Simulation summary

RPBE predicts that a Pd3Ni7(11-2) slab [C2/m, No. 12] has an E_ad of O using RPBE of 0.23 eV, a ΔE_CO* (RPBE) of -1.55 eV and a RPBE adsorption energy difference ΔE_O − ΔE_CO of 1.78 eV.

DFT-r2SCAN gives Ba2BiO6As [Cmc2_1, No. 36] a K_0 of 46 GPa.

DFT-r2SCAN predicts that Fe2ScSi2 [I4/mmm, No. 139] has a formation energy per atom of -0.5 eV per atom.

r2SCAN+D4 predicts that VTiTe4 [P2/m, No. 10] has a modulus of elasticity in shear of 17 GPa and an E-modulus of 44 GPa.

DFT-r2SCAN gives Ni37B36 [C2, No. 5] a volume of 8 A^3/atom.

r2SCAN+rVV10 gives PbZnB2O6 [P2/c, No. 13] a calculated smallest valence-to-conduction band separation at the same k-point of 1.52 eV.

DFT-r2SCAN gives ZnIr2Mg2 [I4/mmm, No. 139] a formation energy per atom of -0.3 eV per atom.

DFT-r2SCAN gives a ZrSb2(112) slab [I4/mcm, No. 140] a vacuum work function of 4.5 eV.

r2SCAN+rVV10 gives GaRbC9Te2 [P2_1/c, No. 14] a volume of 19 A^3/atom.

DFT-r2SCAN gives Mn8Co13Sb8 [R3m] a volume of 14 A^3/atom.

DFT-r2SCAN gives Y4N2Te3 [Pnna, No. 52] a net magnetization of 0.0 μB/atom.

DFT-r2SCAN predicts that Ga2Pt4Cr [Pnma, No. 62] has a density of 15.57 g/cc, a signed distance to the hull of all other phases (positive above) of 46 meV per atom, an atomization energy per atom of 5.10 eV per atom and a density of states at the Fermi level of 0.33 per eV per atom.

DFT-HSE06 gives SnLa2SrF4 [R-3m, No. 166] (remark: without spin-orbit coupling) a calculated E_gap of 0.1 eV.

In the lab, Bi2Te3 (R-3m) shows a volume of 33.95 Å³/atom (diffraction). r2SCAN+D4 predicts that Bi2Te3 [P63mc] has a volume of 36 A^3/atom.

DFT-HSE06 gives Ge12Si12O47Se [P1, No. 1] a calculated E_gap of 4.4 eV.

r2SCAN+rVV10 gives HgBe2Te3 [Cmc21] a density of 6.46 g/cc, a signed distance to the hull of all other phases (positive above) of 14 meV per atom and an atomization energy per atom of 3.02 eV per atom.